DFT results

Q: What does DFT-LDA give for rhombohedral PtSe in R-3m?
A: The calculated VBM–CBM gap is 0.0 eV.

Q: What does HSE give for zinc telluride?
A: The calculated VBM–CBM gap is 2.3 eV.
In experiments on ZnTe (F-43m), the band gap is 2.25 eV (sphalerite, at Γ).

Q: What does r²SCAN give for W5Si3-type pentavanadium trisilicide?
A: The calculated VBM–CBM gap is 0.0 eV.
Experimentally, V5Si3 (I4/mcm) has a band gap of 0 eV (metallic, no gap).

Q: What does HSE give for MgV2Se3 in P63/mmc?
A: The calculated VBM–CBM gap is 2.6 eV.

Q: What does r²SCAN+rVV10 give for monoclinic InHfPSe<sub>6</sub> in P2<sub>1</sub>/m?
A: The calculated VBM–CBM gap is 0.4 eV.

Q: What does r²SCAN give for orthorhombic LaCe<sub>2</sub>H<sub>6</sub> in Immm?
A: The calculated VBM–CBM gap is 0.0 eV.

Q: What does HSE give for triclinic K<sub>8</sub>SrMgW<sub>4</sub>ReO<sub>20</sub>(AsO<sub>4</sub>) in P1 (non-spin-polarized)?
A: The calculated VBM–CBM gap is 4.2 eV.

Q: What does GW (G₀W₀@r²SCAN) give for Rb6As2TeSe3S4 in Cm?
A: The calculated VBM–CBM gap is 3.5 eV.

Q: What does HSE give for cubic Cs<sub>3</sub>BiTe<sub>3</sub> in P2<sub>1</sub>3?
A: The calculated VBM–CBM gap is 2.2 eV.

Q: What does r²SCAN give for tetragonal Ba<sub>3</sub>Sc<sub>2</sub>V<sub>2</sub>P<sub>2</sub>O<sub>5</sub> in I4/mmm?
A: The calculated VBM–CBM gap is 0.2 eV.

Q: What does HSE give for Th2OsTe in R-3m?
A: The calculated VBM–CBM gap is 0.0 eV.

Task: estimate the HSE result for orthorhombic Cr<sub>4</sub>CoAlB<sub>4</sub> in Pmm2.
Answer: calculated VBM–CBM gap 0.0 eV

Q: What does r²SCAN give for CsMnSe2 in I-4m2?
A: The calculated VBM–CBM gap is 0.0 eV.

Q: What does r²SCAN give for monoclinic La<sub>3</sub>CuO<sub>5</sub> in C2/m?
A: The calculated VBM–CBM gap is 2.8 eV.

Task: estimate the GGA-PBEsol result for delta-Ni2Al3 in P-3m1.
Answer: calculated VBM–CBM gap 0.0 eV

Q: What does HSE give for rhombohedral calcium ferrite in R-3m?
A: The calculated VBM–CBM gap is 3.0 eV.
In the lab, CaFe2O4 (orthorhombic, Pnma) shows a band gap of 1.9 eV.

Q: What does r²SCAN give for V3Ga2N in P4132?
A: The calculated VBM–CBM gap is 0.0 eV.

Task: estimate the HSE result for monoclinic Rb<sub>6</sub>Cu<sub>2</sub>Pd<sub>7</sub>S<sub>12</sub> in P2/m.
Answer: calculated VBM–CBM gap 1.6 eV

Task: estimate the HSE result for monoclinic K<sub>3</sub>TiMn<sub>2</sub>P<sub>3</sub>S in Cm.
Answer: calculated VBM–CBM gap 1.6 eV

Q: What does r²SCAN give for orthorhombic Nb<sub>4</sub>In<sub>5</sub>Sn<sub>3</sub> in Amm2?
A: The calculated VBM–CBM gap is 0.0 eV.

Q: What does r²SCAN give for tetragonal Mn<sub>2</sub>Al<sub>2</sub>Sn<sub>3</sub>Si<sub>2</sub> in I4/mmm (non-spin-polarized)?
A: The calculated VBM–CBM gap is 0.0 eV.

Task: estimate the HSE result for orthorhombic ordered Rb<sub>0.25</sub>K<sub>0.5</sub>Li<sub>0.25</sub>Ge<sub>0.5</sub>Si<sub>0.5</sub> in Pnma.
Answer: calculated VBM–CBM gap 1.9 eV

Task: estimate the HSE result for ZrO2 in C2/m.
Answer: calculated VBM–CBM gap 6.1 eV
In the lab, ZrO2 (phase not stated) shows a band gap of 5.7 eV (approximate).

Task: estimate the r²SCAN+rVV10 result for tetragonal Cu<sub>3</sub>Ga<sub>2</sub>Sb<sub>3</sub> in P4/mmm.
Answer: calculated VBM–CBM gap 0.0 eV

Task: estimate the r²SCANh result for monoclinic Mg<sub>3</sub>Be<sub>7</sub>H<sub>20</sub> in P2<sub>1</sub>.
Answer: calculated VBM–CBM gap 5.7 eV

Task: estimate the r²SCAN result for tetragonal triiron boride in I-4.
Answer: calculated VBM–CBM gap 0.0 eV

Q: What does HSE give for tetragonal Be<sub>4</sub>SiO<sub>3</sub>N<sub>2</sub> in I-4m2?
A: The calculated VBM–CBM gap is 5.8 eV.

Task: estimate the r²SCAN result for monoclinic Ga<sub>2</sub>HfTaN<sub>5</sub> in Pm.
Answer: calculated VBM–CBM gap 1.8 eV

Q: What does HSE give for orthorhombic arsenic triselenide in Pnma?
A: The calculated VBM–CBM gap is 1.3 eV.
In the lab, As2Se3 (P21/c) shows a band gap of 1.99 eV (single crystal, 10 K, electroabsorption).

Task: estimate the HSE result for Ca3Mn4Bi4Te in R-3m.
Answer: calculated VBM–CBM gap 0.9 eV

Task: estimate the r²SCAN result for monoclinic Ca<sub>4</sub>SnO<sub>5</sub> in P2<sub>1</sub>/c.
Answer: calculated VBM–CBM gap 2.8 eV

Q: What does r²SCAN give for trigonal Zr<sub>5</sub>B<sub>3</sub> in P-3m1?
A: The calculated VBM–CBM gap is 0.0 eV.